Computed values

rhombohedral Ti<sub>4</sub>WC<sub>5</sub> (R-3m, rhombohedral), +1% axial strain in the [0001] direction by SevenNet-0 (machine-learned potential) => strain energy 0.839 meV per atom, σ (uniaxial, tension positive) 2.614 GPa
Nb2PtPdSi2 (Pmn21), +1% biaxial strain in the (001) plane by PET-OMat-S (machine-learned potential) => strain energy 3.186 meV per atom, average in-plane stress (σ<sub>xx</sub> + σ<sub>yy</sub>)/2 (tensile > 0) 3.283 GPa
monoclinic RuNiSi<sub>2</sub> (P2<sub>1</sub>, monoclinic), +1.6% (100) biaxial strain, out-of-plane dimension fixed by PET-OMat-S (machine-learned potential) (remark: without LO-TO splitting) => maximum zone-center phonon frequency (no LO-TO splitting) 413 1/cm
monoclinic PtCo<sub>2</sub>NiSi<sub>4</sub> (Pm, monoclinic) by PBEsol => volume 12 Å³ per atom
SnRuSr2O6 (I4/m), P = 5 GPa by SevenNet-0 (machine-learned potential) => volume 13 Å³ per atom
orthorhombic Ba<sub>2</sub>AsVO<sub>6</sub> (Amm2, orthorhombic) by MACE-MPA-0 (machine-learned potential) => Hill shear modulus 26.13 GPa, isotropic Young's modulus in the Voigt–Reuss–Hill (VRH) scheme 68.80 GPa
M-YTaO4 (C2/c) by PBE (remark: doubtful: it includes the strain energy of another functional's geometry) => formation energy per atom -3.3 eV/atom; vs measured: formation enthalpy = -2067 kJ/mol, or -3.571 eV/atom (powder, 298 K, oxide melt solution calorimetry)
orthorhombic Zr<sub>2</sub>TaNbN<sub>4</sub> (Pmm2, orthorhombic), biaxially strained by -1% in the (001) plane by r2SCAN => density of electronic states g(E) within roughly 0.2 eV on either side of the Fermi level 0.302 states/eV per atom, strain energy 4.736 meV per atom, average in-plane stress (σ<sub>xx</sub> + σ<sub>yy</sub>)/2 (tensile > 0) -6.581 GPa
cubic rubidium chloride (Pm-3m, cubic), biaxially strained by -2.4% in the (110) plane by HSE06@PBE => calculated band gap E<sub>g</sub> 6.5 eV; vs measured: unstrained RbCl (rock salt, Fm-3m): band gap = 8.5 eV (mostly low-temperature values)
monoclinic GeSi<sub>2</sub>O<sub>6</sub> (C2, monoclinic), uniaxial [100] strain of +3%, laterally clamped by HSE06@PBE => calculated band gap E<sub>g</sub> 6.4 eV
LaPbAlZrO6 (F-43m) by HSE03 => calculated E<sub>g</sub>^dir 4.519 eV
L12 Cu<sub>3</sub>Au (Pm-3m, cubic) by PBEsol => density of electronic states g(E) within roughly 0.2 eV on either side of the Fermi level 0.255 states/eV per atom
Cd<sub>2</sub>ZnCl<sub>6</sub>, two-dimensional (2D) nanosheet by HSE06 => calculated E<sub>g</sub>^dir 5.819 eV
tetragonal Gd<sub>2</sub>Au<sub>3</sub>In<sub>5</sub> (P-4m2, tetragonal) by PBE+U => volume 25 Å³ per atom
AgLaF4 (P-6m2) by PBEsol => formation energy per atom -2.9 eV/atom
orthorhombic IrAuRuAl (Pmmm, orthorhombic), P = 9 GPa by PBE => density of electronic states g(E) within roughly 0.2 eV on either side of the Fermi level 0.768 states/eV per atom, average band velocity magnitude at E<sub>F</sub> 4.146 10⁵ m/s
rhombohedral PbSiBi<sub>2</sub> (R3m, rhombohedral), fixed PbSiSb<sub>2</sub> cell by rev-vdW-DF2 => mean NN distance 2.812 angstrom, mean first-shell distance at the Bi site 2.718 angstrom
tetragonal NaYBi<sub>6</sub> (P4/mmm, tetragonal) by PET-OMAD-S (machine-learned potential) => elastic modulus C<sub>44</sub> 21.05 GPa
WMoO6, sheet, -2.4% uniaxial strain along a shortest lattice vector by PW91 (remark: doubtful) => E<sub>vac</sub> − E<sub>VBM</sub> 8.1 eV
face-centered cubic cobalt metal, -0.75% axial strain in the [111] direction by PBE => density of electronic states g(E) within roughly 0.2 eV on either side of the Fermi level 1.188 states/eV per atom, average band velocity magnitude at E<sub>F</sub> 3.691 10⁵ m/s, spin polarization near the Fermi level -74.32 %, max. atomic spin moment m<sub>s</sub> 1.672 μ_B, strain energy 0.728 meV per atom, σ (uniaxial, tension positive) -2.607 GPa; vs measured: Co (cubic close-packed (fcc), nanocrystalline, Fm-3m): ordered moment = 1.8 μB (film, 21.6 nm, for Co, 300 K, SQUID magnetometry)
Sc<sub>2</sub>SeTe<sub>2</sub>, two-dimensional (2D) nanosheet by PBE => lowest ω<sub>opt</sub>(Γ) (< 0 if imaginary) 46.47 1/cm
tetragonal TaNbCN (P4/mmm, tetragonal), biaxially strained by +1.2% in the (001) plane by MACE-MPA-0 (machine-learned potential) => volume 11 Å³ per atom
Hf<sub>4</sub>TiSe<sub>10</sub>, two-dimensional (2D) nanosheet by LAK => EA 5.3 eV
Cs2Zn3N2Te (P6/mmm) by LDA (remark: without LO-TO splitting) => maximum zone-center phonon frequency (no LO-TO splitting) 825 1/cm